Computed values

monoclinic NiCuSe₂S₂ (space group P2/m) by PBE -> mean atomic volume 18 Å³/atom
Pb6Se5Te (space group P-6m2) by PBEsol -> mean atomic volume 36 Å³/atom
monoclinic Hf₃VAlSi₃ (space group Pm) by LDA -> mean atomic volume 16 Å³/atom
trigonal In₂B₄N₅P (space group P3m1) by r²SCAN+rVV10 -> mean atomic volume 11 Å³/atom
wurtzite ZnS by PET-OMat-S (machine-learned potential) -> mean atomic volume 20 Å³/atom [measured: volume = 19.81 Å³/atom (diffraction)]
HfZrTi2Si4 (space group Pm), +3% uniaxial strain along [010] by PBEsol -> mean atomic volume 16 Å³/atom
KNaH4N2 (space group Pm), at 3 GPa by PET-OMat-S (machine-learned potential) -> mean atomic volume 11 Å³/atom
spinel CdCr2O4 (space group Fd-3m), no spin by PBEsol -> mean atomic volume 11 Å³/atom [measured: CdCr2O4 (Fd-3m): volume = 11.34 Å³/atom (diffraction)]
ZrTaTi2Si4 (space group Pmmm), -3.6% biaxial strain in the (100) plane by LDA -> mean atomic volume 15 Å³/atom
orthorhombic MoGe₂, biaxial ε∥ = -1.5%, (001) plane by SevenNet-0 (machine-learned potential) -> mean atomic volume 16 Å³/atom [measured: unstrained MoGe2 (Pnma): volume = 15.65 Å³/atom (diffraction)]
tetragonal Au₃AsSe₄ (space group I4̄2m) by PBE -> mean atomic volume 26 Å³/atom
hexagonal ordered Ta₀.₂Nb₀.₈N (space group P6̄m2) by MACE-MPA-0 (machine-learned potential) -> mean atomic volume 11 Å³/atom
wurtzite InN (space group P63mc) by PBE+D3(BJ) -> mean atomic volume 16 Å³/atom [measured: volume = 15.39 Å³/atom (diffraction)]
orthorhombic RhIrO₄ (space group Cmmm) by PET-MAD-S 1.6 (machine-learned potential) -> mean atomic volume 11 Å³/atom
monoclinic MgCd₂ZnO₄ (space group Pm) by RPBE -> mean atomic volume 15 Å³/atom
tetragonal Lu₄Co₃Ga₁₆ (space group P4/mmm) by PBE -> mean atomic volume 17 Å³/atom
C54 TiSi₂ (space group Fddd), biaxial ε∥ = -3%, (010) plane by r2SCAN -> mean atomic volume 13 Å³/atom [measured: unstrained TiSi2 (Fddd): volume = 14.14 Å³/atom (diffraction)]
monoclinic Cd₃ZnTe₂Se₂ (space group Pm), biaxial ε∥ = -0.75%, (001) plane by Stillinger-Weber (force field) -> mean atomic volume 29 Å³/atom
tetragonal RuFe₂Pt (space group P4/mmm), [110] axis strained uniaxially by +0.8% by PET-OMat-S (machine-learned potential) -> mean atomic volume 13 Å³/atom
orthorhombic WTiO₄ (space group Cmmm), biaxial ε∥ = +2%, (010) plane by PBEsol -> mean atomic volume 11 Å³/atom
trigonal Ta₂Nb₃CN₄ (space group P3m1) by MACE-MPA-0 (machine-learned potential) -> mean atomic volume 11 Å³/atom
orthorhombic ThGa (space group Cmcm) by r2SCAN -> mean atomic volume 26 Å³/atom [measured: ThGa (Pnma): volume = 25.58 Å³/atom (diffraction)]
hexagonal TiSi₃O₈ (space group P6̄m2), P6̄m2 configuration, 30% heteroatomic pairs by PBEsol -> mean atomic volume 19 Å³/atom
Pd by rSCAN -> mean atomic volume 15 Å³/atom [measured: volume = 14.71 Å³/atom (diffraction)]